Crystal  Space group  Case  Functional  Remark  Result  expt.
CaGeSeO6  #149  -  HSE06  -  volume 11.6 A^3/atom  -
ordered Hf0.5Ti2.5Fe2Cu  #139  -  r²SCAN  -  crystal density 7.782 g cm⁻³; mean nearest-neighbor separation 2.575 Å; lattice parameter a 4.217 Å; lattice constant c 18.44 Å; average Hf-site bond length (14 nearest neighbors) 2.782 Å  -
Ni2Pd9S  #123  -  MACE-MPA-0 (machine-learned potential)  -  volume 14.6 A^3/atom  -
AuCu3-type Al3U  -  +2.25% uniaxial strain parallel to [001]  PBEsol  not the ground state  mean density of states in a window of roughly ±0.2 eV centred on E_F 1.446 states/eV per atom; spin polarization near the Fermi level 49.90 %; maximum spin magnetic moment on a single atom 1.768 μ_B; strain energy per atom 4.327 meV per atom; uniaxial stress (tension positive) 3.196 GPa  -
stannite-type SnZnAg2S4  -  at 4.5 GPa  r²SCAN  -  calculated band gap 0.77 eV  -
Na2CsAsO4  #121  -  PET-MAD-S 1.6 (machine-learned potential)  -  elastic stiffness c44 12.61 GPa; Hill-averaged Poisson ratio 0.327; polycrystalline longitudinal sound velocity 4.236 km/s; transverse acoustic velocity v_T in polycrystalline form 2.148 km/s; Debye temperature from elastic constants 280.8 K  -
ordered Sr2Au2As0.5P0.5Bi  #156  -  r²SCAN  -  crystal density 8.462 g cm⁻³; mean nearest-neighbor separation 2.919 Å; lattice parameter a 4.663 Å; lattice constant c 17.32 Å; average Au-site bond length (3 nearest neighbors) 2.697 Å  -
ordered CdSe0.5Te0.5  #156  -  HSE06  -  formation energy per atom -0.66 eV/atom  -
La3Fe2Ge2  Immm  -  HSE06  -  volume 23.2 A^3/atom  -
ThS  #225  -  r²SCAN  -  volume 23.4 A^3/atom  volume = 22.80 Å³/atom (diffraction)
GaPd6Zr  #38  -  r²SCAN  -  volume 15.4 A^3/atom  -
Ge6Se5Te  #12  -  PET-MAD-S 1.6 (machine-learned potential)  -  K_0 41 GPa  -
AlAg6Co  #123  in the CoPt6Al lattice  r²SCAN  -  maximum spin magnetic moment on a single atom 1.957 μ_B  -
Ni2PdCu6Sn3  Imm2  at 20 GPa  mBEEF  -  mean density of states in a window of roughly ±0.4 eV centred on E_F 0.375 states/eV per atom  -
Fe2ZrGe  #225  -  r²SCAN  -  hole effective mass (harmonic mean over directions) 0.368 mₑ; G_Hill 116.6 GPa; polycrystalline Young's modulus (Hill) 294.3 GPa; elastic stiffness c11 373.5 GPa; elastic stiffness c12 122.5 GPa  -
C5H4N2O3S2  #2  -2.4% equibiaxial strain in (001)  rVV10  -  volume 10.7 A^3/atom  unstrained C5H4N2O3S2 (P-1): volume = 11.38 Å³/atom (293 K, diffraction)
Ti3TaC2Ge2  #25  +0.8% uniaxial strain parallel to [001]  PBEsol  -  volume 14.0 A^3/atom  -
Sr2Se3  #2  -  AFQMC  -  cohesive energy E_c 3.998 eV/atom  -
A15 IrNb3  -  -  LAK  -  volume 17.6 A^3/atom  volume = 16.92 Å³/atom (diffraction)
Sn2TiS2Se4  #156  at 3 GPa  HSE06  -  calculated lowest direct band-gap energy E_dir 0.892 eV; median photon energy of the optical transitions 4.183 eV  -
Fe3Pd3Ni2  Pmmm  -  EAM (force field)  -  K_0 159 GPa  -
ordered SnS0.4Se0.2Te0.4  #166  (0001) biaxial strain, ε_∥ = +1.6%, ε_⊥ = 0  PBEsol  -  strain energy per atom 5.005 meV per atom; half-trace of the in-plane stress tensor (compression negative) 1.837 GPa  -
PtVNb2  #131  spin-paired calculation  HSE06  -  volume 16.0 A^3/atom  -
antiperovskite InTi3N  -  +2.4% equibiaxial strain in (111)  PBEsol  -  strain energy per atom 10.37 meV per atom; half-trace of the in-plane stress tensor (compression negative) 5.034 GPa  -